## LaNaOSe (#129)
optB88-vdW results
remark: without LO-TO splitting
highest optical phonon frequency at Γ: 450 cm⁻¹

## RbKNa2Se2 (P4mm)
hybrid DFT (HSE06) results
theoretical bandgap: 2.94 eV

## Ba2Y2O5 (C2/m)
DFT (r2SCAN) results
heat of formation: -3.35 eV/atom

## BaNbNiAs2 (#119)
DFT (r2SCAN) results
DOS near EF (about ±0.2 eV): 0.734 states/eV per atom
polarization-averaged intraband plasma energy: 2.448 eV
bare in-plane plasma frequency ωp,ab: 2.675 eV
intraband plasma frequency ωp (E ∥ c): 1.914 eV
ρ0λ averaged over transport directions: 21.40 10⁻¹⁶ Ω m²
in-plane ρλ product: 18.57 10⁻¹⁶ Ω m²

## CsIrSe2 (P-3m1), on the lattice of CsIrS2
DFT (r2SCAN) results
average nearest-neighbor distance: 2.693 Å
mean Se-site bond distance (CN = 3): 2.475 Å

## ordered Hf1.5Zr0.5OS (#156)
DFT (r2SCAN) results
heat of formation: -1.89 eV/atom

## ordered Mg0.25Zn0.75Te0.25Se0.75 (#6)
DFT-PBEsol results
volume: 24.7 Å³/atom

## Ti6InBi (#187)
PBEsol+DMFT results
highest long-lived on-site d-electron moment in the paramagnetic (PM) phase: 0.313 μB
instantaneous d-shell moment (maximum over sites): 1.704 μB
m*/m_band: 1.328

## Nb3In (#223), under 12 GPa
r2SCAN+SOC results
volume: 17.5 Å³/atom
experiment: Nb3In (Pm-3n) at ambient pressure: volume = 18.64 Å³/atom (diffraction)

## ScZr2Al (P4/mmm)
DFT-PBEsol results
in-plane ρλ product: 15.74 10⁻¹⁶ Ω m²
ρ0λ along c: 14.59 10⁻¹⁶ Ω m²
Voigt-Reuss-Hill Poisson ratio ν_VRH: 0.268
polycrystalline P-wave velocity: 5.554 km/s
S-wave velocity of the polycrystalline material: 3.127 km/s
θD from elastic constants: 379.9 K

## Eu2O2Se (#164), uniaxial [11-20] strain of -2%
DFT (r2SCAN) results
remark: without LO-TO splitting
highest optical phonon frequency at Γ: 405 cm⁻¹

## YGaCO (#186)
hybrid DFT (HSE06) results
me*: 0.58 m₀